Calculated properties

r2SCAN+rVV10 predicts that BiCdRb (space group P4/nmm, No. 129) has a volumetric mass density of 6.38 g/cc, a formation energy ΔE_cp relative to the most competing phases of -57 meV per atom, an E_coh of 1.99 eV per atom and a total DOS at the Fermi energy of 0.10 per eV per atom.

r2SCAN meta-GGA gives the Hf₄InN₂(0 2 3) surface (space group Cmcm, No. 63) (remark: perhaps lowered by a distortion) a surface energy γ of 1.70 J m⁻².

an estimate of Ce³⁺'s light (r2SCAN+U ΔSCF and a learned potential's force constants) gives BaO₈P₂Si (space group C2/m, No. 12) an estimated Stokes shift for trivalent cerium of 0.06 eV and an estimated FWHM of each of the two Ce³⁺ emission bands at room temperature of 98 meV.

r2SCAN meta-GGA gives the Al₄Ba(1 1 0) surface (space group I4/mmm, No. 139) an electron work function of 3.46 eV.

r2SCAN meta-GGA gives Ba₄CoO₁₂Re₂ (space group R-3m, No. 166) a volumetric mass density of 7.46 g/cc, a formation energy ΔE_cp relative to the most competing phases of -51 meV per atom and an E_coh of 5.74 eV per atom.

r2SCAN meta-GGA predicts that Al₂B₂Sc₃ (space group Cmmm, No. 65) has a Wulff shape elongation of 1.02, a flatness of the Wulff construction of 1.18, a percentage area of the main crystallographic form in the equilibrium habit of 25 %, a mean surface energy of the equilibrium morphology of 1.80 J m⁻², an E_f of a 5 nm nanoparticle of -0.419 eV per atom and a particle sphericity from the Wulff construction of 0.94.

r2SCAN meta-GGA predicts that CsHgTl₃ (space group I4mm, No. 107) has a total magnetic moment per atom of 0.00 μB/atom.

r2SCAN+rVV10 predicts that Ba₃MgNb₂O₉ (space group P-3m1, No. 164) has a volumetric mass density of 6.25 g/cc, a formation energy ΔE_cp relative to the most competing phases of -67 meV per atom and an E_coh of 6.47 eV per atom. Experimentally, it has a density of 6.211 g/cm³ (hexagonal perovskite, ceramic, X-ray density).

r2SCAN with spin-orbit coupling gives Ag₂GeHgSe₂Te₂ (space group C2, No. 5) a CBM spin splitting (r2SCAN) of 111 meV, a r2SCAN k-linear spin-splitting coefficient at the CBM of 2.63 eV Å, a Rashba contribution to the spin texture at the conduction band edge (r2SCAN) of 63 %, a proportion of conduction band edge spin polarization along one axis, r2SCAN meta-GGA of 97 %, an overall single-axis fraction of the CBM spin texture (r2SCAN) of 95 % and a valley splitting at the valence band maximum (r2SCAN) of 0.000 meV.

r2SCAN meta-GGA predicts that the In₂Ru(0 1 1) surface (space group Fddd, No. 70) has a surface energy γ of 1.03 J m⁻².

r2SCAN+rVV10 predicts that TlAuTe3 (space group C2/c) has a total magnetic moment per atom of 0.00 μB/atom.

DFT (PBEsol) predicts that NiAs-type PtSb (space group P6₃/mmc, No. 194) has an atomic volume of 20.6 Å^3/atom. Measurements on PtSb (P63/mmc) find a volume of 20.20 Å³/atom (diffraction).